Computed values

## full-Heusler ZrRu2Sn
PBEsol results
remark: without LO-TO splitting
highest Γ-point phonon frequency: 213 cm⁻¹

## Au2ZnGeS3Te [Cm]
r2SCAN results
volumetric mass density: 6.675 g cm⁻³
average nearest-neighbour interatomic distance: 2.346 Å
a-axis lattice constant: 8.020 Å
cell length b: 7.671 Å
lattice parameter β (conventional cell): 123.1 deg
average distance from the Au site to its 5 nearest neighbors: 2.743 Å

## ThCdNAs [R-3m]
HISS results
theoretical bandgap energy: 1.42 eV

## CaMnCl6 [C2]
r2SCAN+rVV10 results
cell volume per atom: 25.7 Å3/atom

## HfTi2AlB [P4/mmm], using the HfTi2InB cell parameters
r2SCAN+SOC results
density of states N(E) averaged over approximately EF ± 0.2 eV: 0.563 states/eV per atom

## LaTiSi [P4/nmm]
HSE06 results
theoretical bandgap energy: 0.00 eV

## Nb3Se2 [I4/mmm]
rVV10 results
remark: without LO-TO splitting
highest Γ-point phonon frequency: 273 cm⁻¹

## MgAg2GeS4 [I-4]
HSE06 results
theoretical lowest direct bandgap: 2.462 eV

## KLaSi2O6 [Fm-3m]
BEEF-vdW results
Voigt–Reuss–Hill shear modulus: 135.3 GPa
Young's modulus E in the Hill approximation: 332.8 GPa
Voigt-Reuss-Hill Poisson ratio ν_VRH: 0.230
vL (polycrystal): 8.436 km s⁻¹
shear sound speed (polycrystalline): 4.997 km s⁻¹

## ordered Cd0.5Hg0.25Zn0.25S0.75Se0.25 [Pm]
r2SCAN results
me*: 0.12 m_0

## NbRhPtZn [I-4m2]
r2SCAN results
cell volume per atom: 14.9 Å3/atom

## Ga4NAs2P [P3m1]
GFN1-xTB (tight binding) results
lowest zone-center optical phonon frequency (negative if imaginary): 43.30 cm⁻¹

## CaSWO6 [P3]
SevenNet-0 (machine-learned potential) results
elastic stiffness coefficient c44: 13.28 GPa
Voigt-Reuss-Hill Poisson ratio ν_VRH: 0.399
vL (polycrystal): 3.643 km s⁻¹
shear sound speed (polycrystalline): 1.494 km s⁻¹
Debye temperature from elastic wave velocities: 206.9 K

## Bi3AsSe6 [R3m]
SevenNet-0+D3(BJ) (machine-learned potential) results
cell volume per atom: 26.8 Å3/atom

## Mg6InSn [P-6m2]
r2SCAN results
electron-phonon resistivity at 300 K: 14.3 μΩ-cm

## hcp Ag [P63/mmc], +0.75% shear strain between [11-20] and [0001]
PBEsol results
density of states N(E) averaged over approximately EF ± 0.2 eV: 0.281 states/eV per atom
⟨vF⟩: 13.31 10⁵ m/s
strain energy per atom: 0.019 meV per atom
shear stress: 0.138 GPa

## Ta6ZnGa2Al3 [C2]
HISS results
cell volume per atom: 16.2 Å3/atom

## CaFeO2 [C2/m]
LDA results
net magnetization: 0.73 Bohr magnetons per atom

## rhombohedral graphite (carbon), +3.38% [1-100]/[11-20] shear strain
optB88-vdW results
strain energy per atom: 13.80 meV per atom
shear stress: 14.93 GPa

## Co3Si [P6_3/mmc], uniaxial strain ∥ [0001]: -2.4%
r2SCAN results
density of states N(E) averaged over approximately EF ± 0.2 eV: 0.924 states/eV per atom
strain energy per atom: 8.766 meV per atom
σ (uniaxial, tension positive): -11.71 GPa

## CsY2TlSe4 [P-6m2], +1% [0001] uniaxial strain, lateral dimensions fixed
PBEsol results
static dielectric constant: 16.0

## Ti2Cr [Cmcm], pressure: 8 GPa
vdW-DF3-opt1 results
cell volume per atom: 13.9 Å3/atom

## molybdenum ditelluride [P-6m2]
rVV10 results
remark: without LO-TO splitting
highest Γ-point phonon frequency: 273 cm⁻¹
experimental value: MoTe2 (P63/mmc): highest zone-centre phonon 290 cm⁻¹ (micro-Raman)

## LaNbGe [P4/nmm]
r2SCAN results
formation energy from the elements: -0.64 eV atom⁻¹

## FeNi2Te4 [C2/m], under biaxial strain of +3% in the (001) plane, other dimensions fixed
rMS-RPBEl results
theoretical bandgap energy: 0.00 eV

## YCuMnGe2 [I-4m2], uniaxial strain ∥ [110]: -0.75%
PBEsol results
lowest zone-center optical phonon frequency (negative if imaginary): 107.5 cm⁻¹

## LaAl2Sb [P4/mmm]
r2SCAN+SOC results
remark: doubtful
⟨vF⟩: 6.376 10⁵ m/s

## Ru3Ni3Ge2Si [P-62m]
PBEsol+DMFT results
largest long-lived d-shell local moment in the paramagnetic state: 0.151 μB
largest instantaneous d-electron local moment: 1.493 μB
quasiparticle mass enhancement: 1.312

## Y2CoNiIn4 [Amm2]
SOGGA11 results
cell volume per atom: 22.2 Å3/atom

## MoAl2 [Cmcm]
r2SCAN results
cell volume per atom: 15.0 Å3/atom

## Ti2TaAlC2 [P3m1]
r2SCAN results
electron-phonon resistivity at 300 K: 37.0 μΩ-cm

## BaVNiSb2 [I-4m2]
PET-OMat-S (machine-learned potential) results
cell volume per atom: 25.3 Å3/atom